DFT results

| compound | space group | case | expt. | theory | computed band gap E$_g$ [eV] |
|---|---|---|---|---|---|
| Sc$_3$Y$_2$ | No. 139 | - | - | HSE06 | 0.00 |
| Zn$_2$BeSe$_3$ | No. 156 | - | - | PBEsol | 1.83 |
| Al$_5$Ni$_4$Ru (1 1 0) surface | No. 12 | 7.7 Å thick | - | r2SCAN | 0.00 |
| AgInTe2 | Pna21 | - | AgInTe2 (I-42d): band gap 0.96 eV | r2SCAN+D3(BJ)-ATM | 0.67 |
| AlBN$_2$ (1 0 0) surface | No. 115 | 12.6 Å thick | - | HSE06 | 3.62 |
| Rb$_2$SiH$_5$F (1 0 0) surface | No. 107 | 11.4 Å thick | - | HSEsol | 3.54 |
| SnSi6C | Cm | (010) surface, 9.1 Å film | - | PBEsol | 0.00 |
| In$_2$KClBr$_2$ (1 1 0) surface | No. 139 | 12.9 Å thick | - | r2SCAN | 2.83 |
| TlRbS | No. 156 | - | - | HISS | 2.36 |
| SnPbSSe (0 1 0) surface | No. 8 | 8.5 Å thick | - | HSE06 | 1.56 |
| GaCrTa$_6$ | No. 200 | - | - | r2SCAN | 0.00 |
| CrV | No. 227 | - | - | MS-B86bl | 0.00 |
| Ag2Cu3 | R-3m | (10-11) surface, 9.4 Å film | - | r2SCAN+SOC | 0.00 |
| ZrAlSe | No. 129 | - | - | r2SCAN | 0.00 |
| Zn$_6$CuZr$_2$ (10-10) surface | No. 164 | 9.3 Å thick | - | HSEsol+SOC | 0.00 |
| AlAg (0 0 1) surface | No. 227 | 4.0 Å thick | - | MS-PBEl | 0.00 |